Computed values

tetragonal AlCoGe (P4/nmm), Si_{Ge} center, 1 in 8 by LDA → density of states within about 0.4 eV of the Fermi level 0.581 states/eV per atom, net spin moment of the cell 0.015 μB, largest spin moment on one atom 0.002 μB, spin polarisation near the Fermi level 8.62 %
calcium metasilicate-walstromite, Sb_{Si} center (site 1 of 3), 1 in 6 by LDA → net spin moment of the cell 1 μB, largest spin moment on one atom 0.200 μB
RbCu4Se3 (P4/mmm), Au substituting for Cu, 1 in 16 by PBEsol → density of states within about 0.4 eV of the Fermi level 0.469 states/eV per atom
hexagonal O6Ru2Sr (P63/mcm), (10-11) slab, 8.3 Å film by WC (remark: doubtful: it includes the strain energy of another functional's geometry) → surface energy 1.01 J/m²
tetragonal Bi2Eu3F4S4 (I4/mmm) by HSE06+D3(BJ) → net moment 1.59 μB per atom [observed: saturation moment per atom = 1.291 μB (polycrystal, saturation value of a Brillouin fit to M(H) at 5 K)]
CHf2Zn, (10-10)-oriented slab, about 8 Å thick (on the ordered crystal's own axes), with In for the outermost Zn by PBEsol → work function 4.03 eV
tetragonal C3Ta2Zr (I4/mmm), neutral Va_{Zr} center, 30-atom cell, from the pure elements by SevenNet-l3i5 (machine-learned potential) → defect formation energy 5.78 eV
chalcopyrite-type CuN2P, Pt_{P} center, 6.25% Pt by PBEsol → calculated widest gap near the Fermi level 1.165 eV, calculated gap between filled and empty levels 0.030 eV
monoclinic BrCaO (C2/m) by PBEsol (remark: doubtful) → hole mass (harmonic mean over directions) 2.050 m_e
Nb6Co2BiSb (Pm) by PBEsol → volume 17.7 Å³ per atom
hexagonal NiSb2Y6 (P-62m), neutral Y_{i} center, 27-atom cell by PBEsol → largest shift of a host atom 2.468 Å
NiAs-type IrSb, Ru_{Ir} center, 1 in 24 by rMS-RPBEl → density of states within about 0.4 eV of the Fermi level 0.486 states/eV per atom